Formula	Symmetry	System	Method	Calculated band gap E_g [eV]	measured
Nb2Os3Sn2	R3m	-	GW (G0W0 from HSE06)	0.31	-
AlGaI8Li2	C2	uniaxial strain ε = +1.5% along [001]	DD-PBE0	4.91	-
Cr3V2	I4/mmm	ε_biax = +0.5% in the (110) plane	r²SCAN	0.00	-
Ni5Sc	Cmmm	-	vdW-DF-cx	0.00	-
B4HfNi4Zr	Cmmm	+3.6% shear deformation between [001] and [010]	HSE	0.00	-
BaCd2O5Sr2	C2/m	-	PBEsol+D3	1.71	-
AlIn2N3	P3m1	at p = 5 GPa	HLE17	0.88	-
C2SiTi	P-4m2	uniaxial strain ε = -2% along [001]	HSE12s	1.08	-
MgIn2GeO6	R3	-	B3PW91	4.03	-
AlAu3Zn2	Cmmm	at p = 5 GPa	DFT-LDA	0.00	-
MgTiPtPd	F-43m	-	DFT-LDA	0.00	-
CuNbO3	C2/m	-1.5% biaxial strain in the (100) plane	r²SCAN	1.25	unstrained CuNbO3 (C2/m): band gap 2.0 eV (approximate value)
Ti3NiRh2	P4/mmm	on the lattice of Ti3IrRh2	vdW-DF-cx	0.00	-
AgPtTaZn	I-4m2	-	GGA-PBEsol	0.00	-
GaAl3N4	P-4m2	-3.6% biaxial strain in the (001) plane	DFT-LDA	2.92	Al0.75Ga0.25N (alloy, wurtzite, P63mc): band gap 5.25 eV (film, 300 K, deep-UV photoluminescence)
2-manganese tetraphosphide	-	-	mTASK	0.92	MnP4 (monoclinic 8-layer (8L), C2/c): band gap 0.28 eV (single crystal, thermal gap, twice the resistivity activation energy, resistivity vs temperature)